{"formula": "Hg2Ge2Sb3P", "sg": "C2, No. 5", "xc": "MACE-MPA-0 (machine-learned potential)", "remark": "without LO-TO splitting", "highest zone-center phonon [cm-1]": 272}
{"formula": "Co2Al2Si", "sg": "P-3m1", "xc": "MACE-MPA-0 (machine-learned potential)", "remark": "without LO-TO splitting", "highest zone-center phonon [cm-1]": 344}
{"formula": "Co2AuSn", "sg": "P4/mmm, No. 123", "case": "-2% biaxial strain in the (100) plane", "xc": "PBEsol", "remark": "without LO-TO splitting", "highest zone-center phonon [cm-1]": 252}
{"formula": "Ag2Al5", "sg": "C2/m, No. 12", "xc": "PBEsol", "remark": "without LO-TO splitting", "highest zone-center phonon [cm-1]": 332}
{"formula": "Al3B2As5", "sg": "Imm2", "xc": "PET-OMAD-S (machine-learned potential)", "remark": "without LO-TO splitting", "highest zone-center phonon [cm-1]": 596}
{"formula": "Cs2Li4MoO6", "sg": "P-3m1, No. 164", "xc": "PET-OMat-S (machine-learned potential)", "remark": "without LO-TO splitting", "highest zone-center phonon [cm-1]": 698}
{"formula": "Rb4AuH3", "sg": "Fmmm, No. 69", "xc": "SevenNet-0 (machine-learned potential)", "remark": "without LO-TO splitting", "highest zone-center phonon [cm-1]": 542}
{"formula": "Cd4MgSTe4", "sg": "Cm, No. 8", "xc": "PET-OMAD-S (machine-learned potential)", "remark": "without LO-TO splitting", "highest zone-center phonon [cm-1]": 324}
{"formula": "Zr2MoGe2", "sg": "P4/mbm", "xc": "PBEsol", "remark": "without LO-TO splitting", "highest zone-center phonon [cm-1]": 300}
{"formula": "UCo4Ga", "sg": "F-43m, No. 216", "xc": "PET-OMat-S (machine-learned potential)", "remark": "without LO-TO splitting", "highest zone-center phonon [cm-1]": 345}
{"formula": "SnSi3O8", "sg": "C2", "case": "+3% biaxial strain in the (001) plane", "xc": "PBEsol", "remark": "without LO-TO splitting", "highest zone-center phonon [cm-1]": 1184}
{"formula": "Mg2Cu", "sg": "Fm-3m", "xc": "CHGNet 0.3.0 (machine-learned potential)", "remark": "without LO-TO splitting", "highest zone-center phonon [cm-1]": 194}
{"formula": "RhCu5", "sg": "P-3m1", "xc": "MACE-MPA-0 (machine-learned potential)", "remark": "without LO-TO splitting", "highest zone-center phonon [cm-1]": 236}
{"formula": "K2LaNb5O15", "sg": "P4/mbm, No. 127", "xc": "r2SCAN", "remark": "without LO-TO splitting", "highest zone-center phonon [cm-1]": 926}
{"formula": "LaAuOS", "sg": "Cmme, No. 67", "xc": "SevenNet-0 (machine-learned potential)", "remark": "without LO-TO splitting", "highest zone-center phonon [cm-1]": 440}
{"formula": "C48H20I4", "sg": "P-1", "xc": "PET-MAD-S 1.6+D3(BJ) (machine-learned potential)", "remark": "without LO-TO splitting", "highest zone-center phonon [cm-1]": 3226}
{"formula": "C6H22Br4N2Sn", "sg": "P-1, No. 2", "case": "at 3 GPa", "xc": "r2SCAN+D3(BJ)", "remark": "without LO-TO splitting", "highest zone-center phonon [cm-1]": 3225}
{"formula": "V10Os", "sg": "C2/m, No. 12", "xc": "MACE-MPA-0 (machine-learned potential)", "remark": "without LO-TO splitting", "highest zone-center phonon [cm-1]": 277}
{"formula": "CuAlTe2", "sg": "P42/m", "xc": "PBEsol", "remark": "without LO-TO splitting", "highest zone-center phonon [cm-1]": 355}
{"formula": "YTiZrIr2", "sg": "I-4m2, No. 119", "xc": "PET-OMAD-S (machine-learned potential)", "remark": "without LO-TO splitting", "highest zone-center phonon [cm-1]": 277}
{"formula": "Mo2Cr3C2", "sg": "C2/m, No. 12", "xc": "PBEsol", "remark": "without LO-TO splitting", "highest zone-center phonon [cm-1]": 642}
{"formula": "Pb4Zn4Se2Te3S3", "sg": "Pm, No. 6", "xc": "PET-OMAD-S (machine-learned potential)", "remark": "without LO-TO splitting", "highest zone-center phonon [cm-1]": 300}
{"formula": "Cd2HgSeTe2", "sg": "Imm2, No. 44", "xc": "PET-MAD-S 1.6 (machine-learned potential)", "remark": "without LO-TO splitting", "highest zone-center phonon [cm-1]": 135}
{"formula": "Sc2MnVO6", "sg": "R3", "xc": "MACE-MPA-0 (machine-learned potential)", "remark": "without LO-TO splitting", "highest zone-center phonon [cm-1]": 593}
{"formula": "CoLa2MnO6", "sg": "R-3, No. 148", "xc": "r2SCAN", "remark": "without LO-TO splitting", "highest zone-center phonon [cm-1]": 636, "observed": "CoLa2MnO6 (P21/c): highest zone-centre phonon = 642 cm⁻¹ (polycrystal, 295 K, Raman)"}
{"formula": "TaW2C2", "sg": "R-3m, No. 166", "xc": "MACE-MPA-0 (machine-learned potential)", "remark": "without LO-TO splitting", "highest zone-center phonon [cm-1]": 553}
{"formula": "Ag6ZnGa", "sg": "P4/mmm", "xc": "PET-MAD-S 1.6 (machine-learned potential)", "remark": "without LO-TO splitting", "highest zone-center phonon [cm-1]": 160}
{"formula": "Zr4AuIn3", "sg": "P4/mmm, No. 123", "xc": "HSE06", "remark": "without LO-TO splitting", "highest zone-center phonon [cm-1]": 189}
{"formula": "CsPbSb", "sg": "P63mc, No. 186", "xc": "MACE-MPA-0 (machine-learned potential)", "remark": "without LO-TO splitting", "highest zone-center phonon [cm-1]": 118}
{"formula": "Li2SrO2", "sg": "P-3m1", "xc": "MACE-MPA-0 (machine-learned potential)", "remark": "without LO-TO splitting", "highest zone-center phonon [cm-1]": 485}
{"formula": "Cd4Ag4Bi3Sb", "sg": "I4mm, No. 107", "xc": "PBEsol", "remark": "without LO-TO splitting", "highest zone-center phonon [cm-1]": 130}
{"formula": "BaTiSe3", "sg": "P3m1", "case": "+3% shear strain between [0001] and [11-20]", "xc": "PBEsol", "remark": "without LO-TO splitting", "highest zone-center phonon [cm-1]": 295}